1. ordered PbSe0.25Te0.75 (space group P4/mmm), -3% equibiaxial strain in (110): GFN1-xTB (tight binding) average volume per atom 27.4 Å³/atom
2. CuAl2Se4 (space group I-42m): rMS-RPBEl average volume per atom 24.2 Å³/atom
3. KTaO3 (space group Cmmm): GGA-PBEsol average volume per atom 13.3 Å³/atom [experiment: KTaO3 (Pm-3m): volume = 12.69 Å³/atom (298 K, diffraction)]
4. ordered ZnS0.8Se0.2 (space group R3m): SevenNet-l3i5 (machine-learned potential) average volume per atom 20.9 Å³/atom